First-principles data

Compound & Space group & Case & Theory & Atomic volume [Å3/atom] & measured \\
\hline
trigonal SnAlCaH & P3m1 & - & DFT (r2SCAN) & 20.7 & - \\
tetragonal AlY2CaO & P4/mmm & - & SevenNet-0 (machine-learned potential) & 21.5 & - \\
orthorhombic VW3C4 & Amm2 & - & hybrid DFT (HSE06) & 10.0 & - \\
27R-SiC & - & -3% axial strain in the [1-100] direction & DFT (PBEsol) & 10.1 & unstrained SiC (27-layer polytype, R3m): volume 10.34 Å³/atom (diffraction) \\